alpha-CuGaO₂, under uniaxial strain of +1.6% in the [0001] direction by DFT (LDA) -> volume 11 Å³ per atom; vs experiment: unstrained CuGaO2 (R-3m): volume = 11.32 Å³/atom (diffraction)
Mg₅PdAl (space group P4/mmm) by PET-MAD-S 1.6 (machine-learned potential) -> volume 20 Å³ per atom
Sr₂Ca₂Ru₄SiGe₃ (space group I4mm), ε_biax = +0.8% in the (001) plane by r²SCAN+SOC -> volume 22 Å³ per atom
Ca₂SnO₄ (space group Pbam), ε_biax = +1.5% in the (001) plane by DFT-PBEsol -> volume 13 Å³ per atom; vs experiment: unstrained Ca2SnO4 (Pbam): volume = 13.02 Å³/atom (diffraction)
Cs₂MgI₂Cl₂ (space group I4/mmm) by DFT-r2SCAN -> volume 37 Å³ per atom
Fr₂BaSrF₆ (space group Fm-3m), ε_biax = +1% in the (111) plane by DFT-HSE06 -> volume 24 Å³ per atom
TiWB2 (space group Amm2) by DFT-r2SCAN -> volume 10 Å³ per atom
Ti₂MoC₂Si (space group P6₃mc) by rSCAN -> volume 12 Å³ per atom
TaNbRh₂Pt₂Zn₂ (space group C222) by OFR2 -> volume 15 Å³ per atom
ZrMnAu₄ (space group C2/m) by DFT-r2SCAN -> volume 18 Å³ per atom
HfMoSe₂Te₂ (space group P-6m2) by BEEF-vdW -> volume 26 Å³ per atom
In₅N₃P₂ (space group R-3m) by r²SCAN+SOC -> volume 16 Å³ per atom
Cu₃AsS₂Se₂ (space group C2) by DFT-HSE06 -> volume 20 Å³ per atom
NaAgYInI6 (space group R3), -2% biaxial strain in the (0001) plane by PET-MAD-S 1.6 (machine-learned potential) -> volume 39 Å³ per atom
ordered MnAs₃.₅P₀.₅ (space group P1) by DFT-PBEsol -> volume 17 Å³ per atom
Cd4SSeTe2 (space group R3m), +1% biaxial strain in the (0001) plane by Stillinger-Weber (force field) -> volume 30 Å³ per atom